Computed values

At the HSE12 level, TiTaIrNi5 (space group Pmm2, no. 25) ((010) biaxial strain, ε = -1%) shows a cell volume per atom of 12 A^3/atom.
At the PET-OMat-S (machine-learned potential) level, RuNi5Si6 (space group Pmm2, no. 25) (remark: doubtful: it relaxed to a cell whose proportions differ from the given one's by over 8%) shows a cell volume per atom of 12 A^3/atom.
At the MACE-MPA-0 (machine-learned potential) level, Ta2S5 (space group C2/c, no. 15) shows a cell volume per atom of 22 A^3/atom.
According to r2SCAN, PtCu3 (space group Pm-3m, no. 221) ((110) biaxial strain, ε = -2%) has a cell volume per atom of 12 A^3/atom.
At the rVV10 level, NbMoSe4 (space group Pm, no. 6) shows a cell volume per atom of 22 A^3/atom.
At the optB88-vdW level, HfNiGe (space group P4/nmm, no. 129) shows a cell volume per atom of 16 A^3/atom.
At the SevenNet-l3i5 (machine-learned potential) level, LiLu2NbO6 (space group P21/c, no. 14) ((010) biaxial strain, ε = -1.6%) shows a cell volume per atom of 12 A^3/atom.
At the PBEsol level, Ni3Pd3AgBi (space group Amm2, no. 38) (magnetic moments reversed on every other (001) plane) shows a cell volume per atom of 14 A^3/atom.
According to N12, Bi2O2Se (space group I4/mmm, no. 139) has a cell volume per atom of 18 A^3/atom. Experimentally, Bi2O2Se (I4/mmm) has a volume of 18.49 Å³/atom (diffraction).
According to EAM (force field), Co6CuAg (space group Pmm2) (at 5 GPa) has a cell volume per atom of 12 A^3/atom.
According to PET-OMAD-S (machine-learned potential), GaAl5SbAs5 (space group Pmm2) has a cell volume per atom of 24 A^3/atom.
At the r²SCAN+D3(BJ) level, C12H16Cl2AuN4O2 (space group P-1, no. 2) (pressure: 8 GPa) shows a cell volume per atom of 8 A^3/atom.
At the Stillinger-Weber (force field) level, Cd2HgSe2Te (space group Cm, no. 8) shows a cell volume per atom of 30 A^3/atom.
According to r²SCAN+rVV10, TiZrSnS6 (space group R3, no. 146) has a cell volume per atom of 22 A^3/atom.
According to rVV10, C12H16Cl2CuN4O8 (space group P-1, no. 2) has a cell volume per atom of 10 A^3/atom. As measured, it has a volume of 10.03 Å³/atom (296 K, diffraction).
At the OFR2 level, 36H-SiC shows a cell volume per atom of 10 A^3/atom. Experimentally, it has a volume of 10.33 Å³/atom (diffraction).
According to HSE06+D3, HfS3 (space group P21/m, no. 11) (ε_[100] = -1.5%, uniaxial) has a cell volume per atom of 20 A^3/atom.
At the r2SCAN level, Sc2O3 (space group R-3c) shows a cell volume per atom of 12 A^3/atom. Experiment gives Sc2O3 (Ia-3) a volume of 11.92 Å³/atom (diffraction).
At the LDA level, CaCrF6 (space group R-3) shows a cell volume per atom of 12 A^3/atom. When it is measured, the volume is 14.54 Å³/atom (diffraction).
At the rMS-RPBEl level, YFeB (space group P4/nmm, no. 129) (remark: doubtful) shows a cell volume per atom of 16 A^3/atom.
At the HSE06 level, Cu2HfTe3 (space group C2/m, no. 12) (ε_[100] = -2.4%, uniaxial) shows a cell volume per atom of 25 A^3/atom. In experiments on unstrained Cu2HfTe3 (C2/m), the volume is 24.42 Å³/atom (diffraction).
According to SevenNet-l3i5 (machine-learned potential), Ca8Mg6AlCd (space group Cmmm) has a cell volume per atom of 30 A^3/atom.
At the PBEsol level, Ti8SiC3 (space group R-3m) (+2.4% biaxial strain in the (10-10) plane) shows a cell volume per atom of 15 A^3/atom.
According to PBEsol, Ca2BiTaO6 (space group Fm-3m, no. 225) has a cell volume per atom of 15 A^3/atom.
According to LDA, Ga2Al4AsBi5 (space group P3m1) has a cell volume per atom of 30 A^3/atom.
At the vdW-DF3-opt1 level, TaAu2 (space group Immm, no. 71) shows a cell volume per atom of 17 A^3/atom.
According to LDA, Ba2SnTe3 (space group C2/c, no. 15) (pressure: 4.5 GPa) has a cell volume per atom of 34 A^3/atom.
At the PET-OMat-S (machine-learned potential) level, Zr2VCu3 (space group P4/mmm, no. 123) shows a cell volume per atom of 16 A^3/atom.
According to MACE-MPA-0 (machine-learned potential), wurtzite-stannite Ag2HgSnSe4 has a cell volume per atom of 29 A^3/atom. Measurements on it find a volume of 27.13 Å³/atom (diffraction).
At the r2SCAN level, Hg4CdSe4Te (space group Imm2) shows a cell volume per atom of 31 A^3/atom.
According to PET-OMAD-S (machine-learned potential), NaCl-type InTe (ε_[111] = -2.4%, uniaxial) has a cell volume per atom of 29 A^3/atom. When unstrained InTe (Fm-3m) is measured, the volume is 29.22 Å³/atom (diffraction).
At the TM level, Li2InBiBr6 (space group R-3) shows a cell volume per atom of 32 A^3/atom.